DFT results

## HfIrCo4 (space group F-43m)
GGA-PBEsol results
mean atomic volume: 12.4 Å³/atom

## As2Mg2Sr (space group I4/mmm, tetragonal)
GGA-PBEsol results
mean atomic volume: 23.8 Å³/atom

## Ni2GaAl (space group P4/mmm)
RPA@r2SCAN results
formation energy: -0.50 eV atom⁻¹

## CdHg4SeTe4 (space group R3m, rhombohedral)
GGA-PBEsol results
remark: without LO-TO splitting
top zone-centre optical mode: 177 1/cm

## CuNb (space group Pmmn, orthorhombic)
PET-MAD-S 1.6 (machine-learned potential) results
remark: doubtful: it relaxed to a cell whose proportions differ from the given one's by over 8%
mean atomic volume: 15.2 Å³/atom

## C3MoN3Ti5 (space group P3m1, trigonal)
HSE results
calculated energy gap: 0.00 eV

## BiCoZr (space group F-43m, cubic), [110] axis strained uniaxially by -2%
PET-MAD-S 1.6 (machine-learned potential) results
mean atomic volume: 19.5 Å³/atom

## Ga2SeTe2 (space group Cc), -1.5% biaxial strain in the (010) plane
r²SCAN results
cell length a: 12.27 Å
b-axis lattice constant: 7.163 Å
c: 7.852 Å
mass density: 5.303 g cm⁻³
mean nearest-neighbour distance: 2.468 Å
d_min(Ga–first shell): 2.353 Å

## 4H-germanium, [11-20] axis strained uniaxially by -2.4%
PET-OMat-S (machine-learned potential) results
mean atomic volume: 23.6 Å³/atom
lab value: unstrained Ge (Fd-3m): volume 22.63 Å³/atom (diffraction)

## GeNi2Pt2Si (space group P4mm, tetragonal)
optPBE-vdW results
DOS near EF (about ±0.4 eV): 0.237 states/eV per atom

## Ca4S3Se2Sr2Te (space group C2, monoclinic)
PET-MAD-S 1.6 (machine-learned potential) results
compression modulus: 50 GPa

## C2Nb3P2Ti (space group P3m1, trigonal)
HSE results
remark: without LO-TO splitting
top zone-centre optical mode: 643 1/cm

## V5W2Zr (space group I4/mmm, tetragonal)
PET-MAD-S 1.6 (machine-learned potential) results
formation energy: 0.05 eV atom⁻¹

## Co2NiZnN (space group P4/mmm)
PBEsol+DMFT results
max. long-lived d moment (PM state): 0.697 Bohr magnetons
maximum instantaneous local moment of a d shell: 1.521 Bohr magnetons
m*/m_band: 2.446

## ZrNbW (space group Imma)
GGA-PBEsol results
DOS near EF (about ±0.4 eV): 1.055 states/eV per atom

## GaIr2W (space group P4/mmm, tetragonal), with the lattice vectors of TaIr2Ga
r²SCAN results
DOS near EF (about ±0.2 eV): 0.270 states/eV per atom
mean Fermi speed: 7.618 10⁵ m/s
isotropically averaged Drude plasma energy: 5.628 eV
ab-plane unscreened plasma frequency: 5.593 eV
c-axis Drude plasma frequency: 5.697 eV
direction-averaged ρλ: 13.96 10⁻¹⁶ Ω m²

## Al3CuNiPdY3 (space group P-6, hexagonal)
MS0 results
DOS near EF (about ±0.2 eV): 0.718 states/eV per atom

## CuSeTeY (space group R-3m, rhombohedral)
MACE-MPA-0 (machine-learned potential) results
remark: doubtful: it relaxed to a cell whose proportions differ from the given one's by over 8%
mean atomic volume: 31.9 Å³/atom

## Mn2NbZr (space group P4/mmm, tetragonal)
PET-OMat-S (machine-learned potential) results
compression modulus: 165 GPa

## cotunnite-type magnesium hydride
r²SCAN results
θD from elastic constants: 658.5 K

## In2AlGaSe6 (space group P1), at 4 GPa
r²SCAN results
cell length a: 6.653 Å
b-axis lattice constant: 6.692 Å
c: 6.739 Å
mass density: 5.331 g cm⁻³
mean nearest-neighbour distance: 2.389 Å
d_min(Al–first shell): 2.302 Å

## Ga2AlBAs4 (space group P-42m)
PET-OMAD-S (machine-learned potential) results
remark: without LO-TO splitting
top zone-centre optical mode: 515 1/cm

## MgO4SnZn (space group Imma, orthorhombic)
r2SCAN+D3(BJ) results
average high-frequency dielectric constant: 3.659
zero-frequency electronic refractive index (directional average): 1.913

## Bi3Ga3Se2Te4 (space group P-1, triclinic)
r²SCAN results
formation energy: -0.24 eV atom⁻¹

## Mg3STe2 (space group Cc, monoclinic), +1.5% isotropic strain within the (001) plane
PET-MAD-S 1.6 (machine-learned potential) results
ΔE vs. the undeformed cell: 3.216 meV per atom
direction-averaged in-plane stress σip (positive for tension): 1.160 GPa

## MgSc2HfO6 (space group R-3)
r²SCAN results
remark: without LO-TO splitting
top zone-centre optical mode: 665 1/cm

## GaSe3Y (space group P3m1, trigonal)
LDA results
remark: doubtful: the gap is so narrow that the bands may be inverted
hole conductivity effective mass (directional harmonic mean): 0.419 m₀

## CdMgTe2 (space group P-4m2, tetragonal)
r²SCAN results
highest Gamma-point phonon wavenumber of the calculated cell: 255.7 1/cm
mixing energy relative to CdTe and MgTe in the F-43m structure: 2.075 meV per atom

## Cu2GaScTe4 (space group I-4, tetragonal)
LDA results
remark: doubtful
hole conductivity effective mass (directional harmonic mean): 1.108 m₀

## ScPtPdIn (space group F-43m)
LDA results
DOS near EF (about ±0.2 eV): 0.467 states/eV per atom
mean Fermi speed: 6.672 10⁵ m/s
arithmetic mean of the Voigt and Reuss shear moduli: 40.20 GPa
VRH Young's modulus: 111.3 GPa
VRH Poisson's ratio: 0.385

## Br7Ca2ISr2 (space group Cm, monoclinic)
r²SCAN results
remark: doubtful
electron effective mass m*: 0.64 m₀

## CsO2Y (space group R-3m, rhombohedral)
GGA-PBEsol results
compression modulus: 87 GPa